compound	space group	case	observed	method	remark	result
InAlPAs	Pmm2	tellurium at the phosphorus position, site fraction 1/8	-	RPBE	-	calculated largest E_g near the Fermi energy 1.123 eV; calculated energy gap between occupied and unoccupied states 0.000 eV
ScInN₂	R3̄m	germanium at the nitrogen position, biaxially strained by +1.2% in the (0001) plane ({111} in cubic notation), substituted fraction 1/14	-	DFT-LDA	doubtful	calculated largest E_g near the Fermi energy 1.058 eV
Ga₂AlN₃	Imm2	-	Ga2AlN3 (alloy, P63mc): band gap 4.09 eV (film, photoluminescence peak)	PBE0+D3(BJ)	-	calculated largest E_g near the Fermi energy 4.486 eV; calculated energy gap between occupied and unoccupied states 4.486 eV
t-selenium	-	-	band gap 1.74 eV (hexagonal, 300 K, direct)	mBJ	-	calculated largest E_g near the Fermi energy 0.790 eV; calculated energy gap between occupied and unoccupied states 0.790 eV
WMo₂Se₆	Cm	-	-	HSE06 hybrid DFT	-	calculated largest E_g near the Fermi energy 1.289 eV; calculated energy gap between occupied and unoccupied states 1.289 eV
GaAlO₃	R3c	neutral aluminum vacancy, 40-atom simulation cell	GaAlO3 (alloy, R-3c): band gap 6.45 eV (film, XPS energy-loss onset)	DFT-LDA	-	calculated largest E_g near the Fermi energy 3.655 eV; calculated energy gap between occupied and unoccupied states 0.000 eV
gamma-copper(I) iodide	-	tellurium at the iodine position, site fraction 1/16	undoped CuI (F-43m): band gap 3.0 eV (approximate)	PBEsol+D3(BJ)	-	calculated largest E_g near the Fermi energy 0.802 eV; calculated energy gap between occupied and unoccupied states 0.000 eV
KLi₂PS₄	I4̄2m	neutral lithium on the phosphorus site, 32-atom simulation cell	-	HSE06@PBE	-	calculated largest E_g near the Fermi energy 3.073 eV; calculated energy gap between occupied and unoccupied states 3.073 eV
Ag₂S (silver sulfide)	Cmcm	gold at the silver position (3-fold site), site fraction 1/16	undoped Ag2S (P21/c): band gap 1.03 eV	HSE06@PBE	-	calculated largest E_g near the Fermi energy 1.934 eV; calculated energy gap between occupied and unoccupied states 1.934 eV
Ti3Si3N8	P-6	B substituting for Si, 1 in 9	-	HSE06 hybrid DFT	-	calculated largest E_g near the Fermi energy 2.303 eV; calculated energy gap between occupied and unoccupied states 0.287 eV; M_tot per cell 1 μB; maximum spin magnetic moment on a single atom 0.403 μB
MgCr₂O₄ (magnesium chromite)	I4₁/amd	zinc at the magnesium position, site fraction 1/4	MgCr2O4 (Fd-3m): band gap 3.47 eV (nanostructure, UV-vis absorbance)	DFT (PBEsol)	-	calculated largest E_g near the Fermi energy 1.306 eV; calculated energy gap between occupied and unoccupied states 1.306 eV
GaZnAlO₄	R3m	neutral gallium on the aluminum site, 28-atom simulation cell	-	HSE06@PBE	-	calculated largest E_g near the Fermi energy 3.726 eV; calculated energy gap between occupied and unoccupied states 3.726 eV
InAlN2	R3m	-	Al0.5In0.5N (alloy, wurtzite, P63mc): optical gap 2.56 eV (film, sputtered on sapphire, degenerate n-type 10^20-10^21 cm-3, Burstein-Moss shifted)	DFT-LDA	-	calculated largest E_g near the Fermi energy 0.835 eV; calculated energy gap between occupied and unoccupied states 0.835 eV
alpha-silicon nitride	P31c	neutral nitrogen vacancy (site 2 of 4), 28-atom simulation cell	undoped Si3N4 (P31c): optical gap 5.6 eV (powder, diffuse reflectance edge)	PBE0	-	calculated largest E_g near the Fermi energy 3.102 eV; calculated energy gap between occupied and unoccupied states 0.000 eV; M_tot per cell 1 μB; maximum spin magnetic moment on a single atom 0.110 μB
TiSiC₂	P3m1	-	-	DFT (PBEsol)	-	calculated largest E_g near the Fermi energy 0.702 eV; calculated energy gap between occupied and unoccupied states 0.702 eV
Zn₅SSe₂Te₂	Cm	-	-	r²SCAN+D3(BJ)-ATM	-	calculated largest E_g near the Fermi energy 0.918 eV; calculated energy gap between occupied and unoccupied states 0.918 eV